When CaBi2SnO6 in R3 (uniaxial strain ∥ [11-20]: +1%) is calculated with HSE12 (remark: doubtful), the average volume per atom is 15.2 Å³ per atom.

We ran GGA-PBEsol on Ag3IrAu2 in P4/mmm and found that its average volume per atom is 16.2 Å³ per atom.

When Ti3WCu2 in P4/mmm is calculated with r²SCAN+SOC, the average volume per atom is 14.9 Å³ per atom.

We ran vdW-DF2 on NbRuPdCu in Pmmm and found that its average volume per atom is 15.8 Å³ per atom.

We ran PET-OMAD-S+D3(BJ) (machine-learned potential) on potassium bismuth sulfide in P-3m1 and found that its average volume per atom is 25.6 Å³ per atom. Experimentally, KBiS2 (R-3m) has a volume of 27.18 Å³/atom (293 K, diffraction).

When InGaBi2S2 in Cm is calculated with rVV10, the average volume per atom is 29.3 Å³ per atom.

We ran r²SCAN+rVV10 on CaLaNi2Si4 in Amm2 (under an applied pressure of 6 GPa) and found that its average volume per atom is 16.4 Å³ per atom.

When rock-salt NaF in Fm-3m (-1.5% biaxial strain in the (111) plane) is calculated with r²SCAN, the average volume per atom is 11.8 Å³ per atom. In experiments on unstrained NaF (Fm-3m), the volume is 12.49 Å³/atom (341 K, diffraction).

When MnRh in Pm-3m (+1.6% biaxial strain in the (110) plane) is calculated with HSEsol, the average volume per atom is 14.2 Å³ per atom. As measured, unstrained MnRh (Pm-3m) has a volume of 14.10 Å³/atom (diffraction).

When Sn4Se5 in I4/m is calculated with MACE-MPA-0 (machine-learned potential), the average volume per atom is 27.9 Å³ per atom.

When aluminum niobate in Cmmm (biaxially strained by +2% in the (100) plane) is calculated with GGA-PBEsol, the average volume per atom is 10.7 Å³ per atom.

When Ni4GeSi in P4/mmm is calculated with GGA-PBEsol, the average volume per atom is 12.6 Å³ per atom.

When Sc2RuAgC in P4/mmm is calculated with vdW-DF2, the average volume per atom is 17.4 Å³ per atom.

When zinc-blende CdTe in F-43m (+3% uniaxial strain along [001]) is calculated with PBEsol+D3(BJ), the average volume per atom is 33.1 Å³ per atom. Measurements on unstrained CdTe (F-43m) find a volume of 34.01 Å³/atom (diffraction).

We ran vdW-DF2 on In3Al2P4Sb in R3m and found that its average volume per atom is 27.5 Å³ per atom.

We ran HISS on TiRh2Si in Fmmm and found that its average volume per atom is 13.3 Å³ per atom.

When La2ScSn2 in Immm is calculated with r²SCAN+SOC, the average volume per atom is 30.7 Å³ per atom.

We ran r²SCAN+D3(BJ) on tetraarsenic triselenide in R-3m (under an applied pressure of 4.5 GPa) and found that its average volume per atom is 20.8 Å³ per atom.

We ran GGA-PBEsol on TiNbAu in P4/nmm (+2.4% uniaxial strain along [100]) and found that its average volume per atom is 16.9 Å³ per atom.

When YIn2S3 in P-3m1 is calculated with r²SCAN, the average volume per atom is 24.7 Å³ per atom.

We ran rVV10 on NiO2F2 in P-1 (uniaxial strain ∥ [010]: +2.4%) and found that its average volume per atom is 11.5 Å³ per atom.

When KLiO in Cmce is calculated with GGA-PBEsol, the average volume per atom is 14.5 Å³ per atom.

We ran r²SCAN on Cd2Hg3STe4 in R3m and found that its average volume per atom is 33.3 Å³ per atom.

When alpha-platinum dioxide in P-3m1 is calculated with PET-MAD-S 1.6+D3(BJ) (machine-learned potential), the average volume per atom is 11.4 Å³ per atom.

When NaCl-type gallium telluride is calculated with r²SCAN, the average volume per atom is 25.1 Å³ per atom. In the lab, GaTe (C2/m) shows a volume of 29.94 Å³/atom (diffraction).

When LiCaZnF6 in P312 is calculated with vdW-DF-cx, the average volume per atom is 12.4 Å³ per atom.

We ran r²SCAN+D3(BJ) on NaAlP2Se3S3 in P1 and found that its average volume per atom is 22.4 Å³ per atom.

When rubidium telluride in P4/nmm is calculated with DFT-LDA, the average volume per atom is 42.5 Å³ per atom.

We ran SG4 on CsYBiH in P3m1 and found that its average volume per atom is 37.0 Å³ per atom.

We ran GGA-PBEsol on CaTaIr2Al in I-4m2 and found that its average volume per atom is 19.0 Å³ per atom.

When Lu3Pd6Ag2Au in C2/m is calculated with GGA-PBEsol, the average volume per atom is 16.8 Å³ per atom.

When RuPt in P4/mmm is calculated with DFT-LDA, the average volume per atom is 13.9 Å³ per atom.